DFT results

When Ti$_3$Se in Cmcm, #63 is calculated with MACE-MPA-0 (machine-learned potential), the mean atomic volume is 16 Å3/atom.
We ran r2SCAN meta-GGA on MnWB in P4/mbm, #127 (on the lattice of MoWB) and found that its magnetic moment is 1.1 μB per atom.
When WSe$_2$ in P-6m2, #187 (at 8 GPa) is calculated with GFN1-xTB (tight binding), the mean atomic volume is 19 Å3/atom. Experiment gives WSe2 (P63/mmc) at ambient pressure a volume of 20.26 Å³/atom (diffraction).
We ran r2SCAN meta-GGA on K$_2$TlInSb$_2$ in Cm, #8 (on the lattice of K2AlInSb2) and found that its computed minimum direct band gap is 0.666 eV.